First-principles data

Crystal & Symmetry & System & Functional & Result & experiment \\
\hline
SnSr$_{2}$BaSe$_{4}$ & #166 & - & r2SCAN+rVV10 & computed energy gap 1.7 eV & - \\
RuCoBa$_{2}$O$_{6}$ & #139 & - & DFT (r2SCAN) & computed energy gap 0.4 eV & - \\
VOCl$_{2}$ & #15 & - & r2SCAN+U+rVV10 & average volume per atom 19 A^3/atom & - \\
CoLiSbO$_{4}$ & #11 & - & r2SCAN+U & maximum on-site magnetic moment 2.47 Bohr magnetons; J$_{s}$ 0.00 T; energy by which FM order is favored over the best competing order -40 meV per magnetic atom & - \\
InMg$_{2}$LiTe$_{4}$ & #31 & - & DD-r2SCANH with spin-orbit coupling & E$_{g}$^dir − E$_{g}$ (DD-r2SCANH) 0.15 eV & - \\
BeTaP & #62 & - & DFT (r2SCAN) & shear modulus 108.4 GPa; Young's modulus E 274 GPa & - \\
CuLuPbS$_{3}$ & #63 & gap: HSE06, wavelength: 589, thickness: 500 & r2SCAN+rVV10 with independent particles and HSE06's gap, at 589 nm & n at 589 nm (for ħω < direct E$_{g}$) 3.16; optical birefringence at λ = 589 nm (provided ħω is below the direct bandgap) 0.110 & - \\
LaCl$_{2}$F & #15 & - & DFT (r2SCAN) & magnetic moment 0.0 μB per atom & - \\
zinc-blende BeO & - & - & r2SCANh & formation energy from the elements -3.0 eV/atom & BeO (α, P63mc): formation enthalpy = -145.4 kcal/mol (298 K) \\
KIF$_{4}$ & #123 & - & PBE0 & average volume per atom 22 A^3/atom & - \\
Co$_{5}$Li$_{4}$O$_{10}$ & #166 & - & DFT (r2SCAN) & average volume per atom 8 A^3/atom & - \\
CoUO4 & Imma & - & r2SCAN+U & average volume per atom 12 A^3/atom & volume = 12.23 Å³/atom (diffraction) \\